DFT results

Task: estimate the PET-OMat-S (machine-learned potential) result for Fe3MnCo2 in Cmmm.
Answer: lowest zone-centre optic mode frequency (negative when imaginary) 180.2 cm⁻¹

Task: estimate the r2SCAN result for TiRhAs in F-43m.
Answer: lattice parameter a 5.856 Å, volumetric mass density 7.466 g/cm^3 and mean NN distance 2.536 Å

Task: estimate the SG4 result for FeSi2 in P4/mmm (-1.6% biaxial strain in the (001) plane).
Answer: volume 11.9 Å³/atom
In the lab, unstrained FeSi2 (P4/mmm) shows a volume of 12.88 Å³/atom (diffraction).

Task: estimate the HSE06 result for orthorhombic WRu2Ir in Ama2, #40.
Answer: DOS within ~0.2 eV of EF 0.312 states/eV per atom

Task: estimate the r2SCAN result for orthorhombic Ti3WO8 in Immm, #71 (remark: without LO-TO splitting).
Answer: maximum zone-center phonon frequency (no LO-TO splitting) 689 cm⁻¹

Q: What does PET-MAD-S 1.6 (machine-learned potential) give for tetragonal InB3As4 in P-4m2, #115?
A: The ΔHf is 0.03 eV atom⁻¹.

Q: What does r2SCAN give for VMn3 in Pm-3m?
A: The volume is 11.1 Å³/atom.

Q: What does LDA give for orthorhombic ordered Hg0.5Zn0.5Se in Pmc2_1, #26?
A: The calculated bandgap energy is 0.00 eV.

Task: estimate the PET-OMAD-S (machine-learned potential) result for orthorhombic CaPbHf2O6 in Imm2, #44.
Answer: lowest zone-centre optic mode frequency (negative when imaginary) -51.58 cm⁻¹

Q: What does vdW-DF2 give for rhombohedral LaNaS2 in R3m, #160?
A: The volume is 27.9 Å³/atom.

Task: estimate the r²SCAN+rVV10 result for orthorhombic PbSnSeTe in Amm2, #38 (biaxially strained by +2% in the (010) plane, cell otherwise fixed).
Answer: calculated min. direct gap 0.749 eV

Q: What does HSE06+BSE give for tetragonal SrFI in P4/nmm, #129?
A: The index of refraction n at a wavelength of 589 nm accounting for electron-hole attraction is 2.008.

Q: What does HSE06+D3(BJ) give for trigonal HfNb2Se6 in P-31m, #162 (remark: without LO-TO splitting)?
A: The maximum zone-center phonon frequency (no LO-TO splitting) is 299 cm⁻¹.

Q: What does r2SCAN give for Rb3Tl2InO6 in C2/m (remark: doubtful)?
A: The reciprocal of the direction-averaged inverse hole effective mass is 1.663 mₑ.

Task: estimate the PBEsol result for pyrochlore Lu2Ti2O7 (-0.5% uniaxial strain parallel to [001]).
Answer: ΔE vs. the undeformed cell 0.265 meV/atom and applied uniaxial stress (σ > 0 for tension) -1.509 GPa

Task: estimate the PBEsol result for rutile GeO2 ([001]–[100] shear strain: +3.6%).
Answer: static relative permittivity 14.3
Measurements on unstrained GeO2 (P42/mnm) find a static permittivity of 14.5 (single crystal, in the basal plane, infrared reflectance).

Task: estimate the r2SCAN result for trigonal InAl3P3Bi in P3m1, #156.
Answer: volume 24.4 Å³/atom

Task: estimate the HSE06 result for tetragonal PbO in I4/m, #87 ([100]–[001] shear strain: +2.4%).
Answer: calculated min. direct gap 2.385 eV
In the lab, unstrained PbO (P4/nmm) shows a smallest direct gap of 2.84 eV (300 K, optical absorption).

Q: What does r2SCAN give for trigonal KNaZn2Sb2 in P-3m1, #164 (remark: doubtful: two programs disagree under PBEsol)?
A: The unit cell dimension c is 9.713 Å.

Task: estimate the r²SCAN+rVV10 result for monoclinic Pt3TeS2Se3 in Cm, #8 (under uniaxial strain of -3% in the [010] direction, other dimensions fixed).
Answer: calculated bandgap energy 0.00 eV

Q: What does HSE06 give for orthorhombic LuAlO3 in Imma, #74?
A: The calculated bandgap energy is 6.27 eV.

Q: What does PBEsol give for Ba2RuAlO6 in Fm-3m (remark: not the ground state)?
A: The volume is 12.1 Å³/atom.

Task: estimate the HSE06 result for cubic Sr8IrRu3 in Pm-3m, #221.
Answer: polycrystalline transverse sound velocity 1.674 km s⁻¹ and Debye characteristic temperature from elastic data 176.8 K

Q: What does SevenNet-0 (machine-learned potential) give for Ca3Cd2P4 in C2/m?
A: The volume is 22.7 Å³/atom.